Task: estimate the PBEsol result for half-Heusler MnPtSn in F$\bar{4}$3m.
Answer: volume 19.1 Å³ per atom
As measured, it has a volume of 20.47 Å³/atom (diffraction).

Task: estimate the r2SCAN result for SnPtS$_{4}$ in Imma.
Answer: mean electron effective mass 0.45 electron masses

Task: estimate the vdW-DF3-opt2 result for MgCd$_{2}$HgS$_{4}$ in I$\bar{4}$2m.
Answer: hole mass (harmonic mean over directions) 0.382 m_e

Task: estimate the LDA+SOC result for ordered Si$_{2.5}$Ge$_{0.5}$C$_{2}$ in Imm2 (+2% uniaxial strain along [100]).
Answer: computed band gap 0.00 eV

Task: estimate the BEEF-vdW result for La2HfRh4Ge3 in P-4m2.
Answer: formation energy -0.88 eV per atom

Q: What does PBEsol give for Mg2CuScSe4 in I-4 (at 6 GPa)?
A: The computed smallest direct gap is 2.126 eV.

Task: estimate the revTPSS result for YHfNi$_{2}$ in P4/mmm.
Answer: density of states within about 0.2 eV of the Fermi level 0.844 states/eV per atom and mean Fermi velocity 3.768 10⁵ m/s

Q: What does PBEsol give for RbKNb$_{2}$O$_{6}$ in Amm2?
A: The computed band gap is 2.02 eV.

Q: What does HSE06+D3 give for SiCl$_{3}$ in R$\bar{3}$ (+2.25% shear strain between [1-100] and [11-20])?
A: The mean distance to the nearest neighbour is 2.028 Å, the shortest distance from Cl to its first shell of neighbours is 2.027 Å and the longest distance from Cl to its first shell of neighbours is 2.028 Å.

Q: What does PET-MAD-S 1.6+D3(BJ) (machine-learned potential) give for ordered Cd$_{0.25}$Mg$_{0.75}$S in I$\bar{4}$2m?
A: The volume is 22.9 Å³ per atom.

Task: estimate the r2SCAN result for CoPd$_{4}$ in I4/m (spins alternating (101) planes).
Answer: net magnetic moment 0.00 μB per atom

Task: estimate the r2SCAN+rVV10 result for niobium monotelluride in P6$_{3}$/mmc.
Answer: density of states within about 0.2 eV of the Fermi level 0.664 states/eV per atom and mean Fermi velocity 4.658 10⁵ m/s

Q: What does GLLB-SC give for RbPbRhF$_{6}$ in F$\bar{4}$3m (remark: doubtful: the differences between the cells may be largely numerical noise or rounding)?
A: The hole mass (harmonic mean over directions) is 3.701 m_e.

Q: What does LDA give for Nb$_{3}$Cu in P4/nmm?
A: The density of states within about 0.2 eV of the Fermi level is 0.908 states/eV per atom.

Q: What does r2SCAN give for Rh$_{2}$Ni in P$\bar{3}$m1?
A: The density of states within about 0.2 eV of the Fermi level is 1.350 states/eV per atom, the mean Fermi velocity is 3.831 10⁵ m/s, the spin polarisation near the Fermi level is -11.84 % and the largest spin moment on one atom is 0.860 μB.

Task: estimate the rev-vdW-DF2 result for Sb3Te4 in R-3m (at 3 GPa).
Answer: density of states within about 0.2 eV of the Fermi level 0.485 states/eV per atom

Task: estimate the PBEsol result for Pt2Ag3 in I4/mmm.
Answer: density 14.96 g/cm³, mean distance to the nearest neighbour 2.781 Å, lattice constant a 2.781 Å, lattice constant c 20.48 Å and mean distance from the Ag site to its 12 nearest neighbours 2.824 Å

Task: estimate the HSE06+D3 result for Sb$_{2}$Ga$_{2}$SSe$_{5}$ in Cm (-0.75% uniaxial strain along [001]).
Answer: computed band gap 0.73 eV

Task: estimate the PBEsol result for Pb$_{3}$SSe$_{2}$ in C2/c.
Answer: computed band gap 0.17 eV

Q: What does PBEsol give for Rh$_{2}$Cu in P2/m?
A: The density of states within about 0.2 eV of the Fermi level is 1.375 states/eV per atom.

Q: What does v2-sregTM give for Ti$_{5}$Co$_{4}$Cu in P4/mmm?
A: The density of states within about 0.2 eV of the Fermi level is 0.850 states/eV per atom, the spin polarisation near the Fermi level is 46.44 % and the largest spin moment on one atom is 1.037 μB.

Task: estimate the LDA result for YSc$_{2}$InN in P4/mmm (-1.5% biaxial strain in the (100) plane).
Answer: density of states within about 0.2 eV of the Fermi level 0.459 states/eV per atom

Task: estimate the HSE06 result for Au$_{5}$Al in P4/mmm (+1.6% biaxial strain in the (001) plane, other dimensions held) (remark: doubtful: it relaxed to a cell whose proportions differ from the given one's by over 8%).
Answer: computed band gap 0.00 eV

Task: estimate the r2SCANh result for rhombohedral Sb2Te3 in R-3m (+2.25% shear strain between [1-100] and [0001]).
Answer: computed smallest direct gap 0.493 eV

Q: What does MACE-MPA-0 (machine-learned potential) give for ordered ZrSe$_{0.5}$S$_{0.5}$ in P$\bar{3}$m1?
A: The bulk modulus is 152 GPa.

Task: estimate the LDA result for Cr$_{4}$Fe$_{2}$AlGa in Pmmn (-1% biaxial strain in the (010) plane).
Answer: density of states within about 0.4 eV of the Fermi level 0.834 states/eV per atom

Q: What does PET-MAD-S 1.6 (machine-learned potential) give for InGa3N3Sb in P3m1 (remark: without LO-TO splitting)?
A: The highest zone-center phonon frequency is 676 cm⁻¹.

Task: estimate the HSE06 result for TiRuNi$_{2}$Ge$_{2}$ in P4mm.
Answer: computed band gap 0.00 eV

Q: What does MGGAC give for H$_{2}$VO$_{3}$ in C2/c (spins ferromagnetic)?
A: The net magnetic moment is 0.17 μB per atom.

Q: What does PBEsol+DMFT give for Ti$_{4}$CoZn$_{3}$ in P4/mmm?
A: The computed band gap is 0.00 eV.

Q: What does LDA give for PuGe in Pnma?
A: The formation energy is -0.49 eV per atom.

Q: What does PBEsol give for Hf$_{2}$FeIr$_{2}$NiAl$_{2}$ in P$\bar{4}$m2 (remark: doubtful)?
A: The largest spin moment on one atom is 0.215 μB.